{"compound": "chromium nickel silicide (CrNi6Si)", "space_group": "No. 123", "method": "r²SCAN", "magnetic moment per atom [μ_B/atom]": 0.00}
{"compound": "CeCoF6", "space_group": "R-3", "method": "r2SCAN+U", "formation energy from the elements [eV per atom]": -3.33}
{"compound": "NdTe2Se", "space_group": "Cmcm", "method": "rev-vdW-DF2", "theoretical density [g cm⁻³]": 6.84, "ΔE vs. competing phases [meV per atom]": -16, "DOS at the Fermi level [per eV per atom]": 0.18}
{"compound": "barium uranium telluride (BaU2Te6)", "space_group": "No. 38", "method": "PBE", "theoretical density [g cm⁻³]": 7.38, "ΔE vs. competing phases [meV per atom]": 20, "cohesive energy per atom [eV per atom]": 4.06, "DOS at the Fermi level [per eV per atom]": 0.93}
{"compound": "rubidium manganese sulfide (Rb2MnS6)", "space_group": "No. 148", "method": "r²SCAN", "maximum local moment m_max [μ_B]": 2.93, "μ_0M_s [T]": 0.00, "E(lowest non-FM order) − E(FM) [meV per magnetic atom]": -58}
{"compound": "Lu-Ir compound Lu3Ir2", "space_group": "No. 148", "method": "r²SCAN", "theoretical density [g cm⁻³]": 13.87, "ΔE vs. competing phases [meV per atom]": 36, "cohesive energy per atom [eV per atom]": 6.36, "DOS at the Fermi level [per eV per atom]": 0.42}
{"compound": "strontium zinc tin nitride (Sr3Zn2Sn2N6)", "space_group": "No. 166", "method": "r2SCAN+rVV10", "cell volume per atom [Å³/atom]": 13.9}
{"compound": "Si2O3Cl2", "space_group": "No. 150", "method": "vdW-DF-cx", "cell volume per atom [Å³/atom]": 23.8, "lab value": "Si2O3Cl2 (R-3): volume = 20.34 Å³/atom (291 K, diffraction)"}